Formula; Symmetry; Case; Theory; Atomic volume [Å³ per atom]; measured
Ba₂UCoO₆; Fm-3m; -; DFT (PBEsol); 14; -
Pd2Zn3; P-3m1; +2% biaxial strain in the (0001) plane; r2SCAN meta-GGA; 16; -
MgCoIr₂B; P4/mmm; -; PET-OMat-S (machine-learned potential); 13; -
2H-MoTe₂; -; +1.5% biaxial strain in the (11-20) plane; r2SCAN+rVV10; 26; unstrained MoTe2 (P63/mmc): volume 24.96 Å³/atom (diffraction)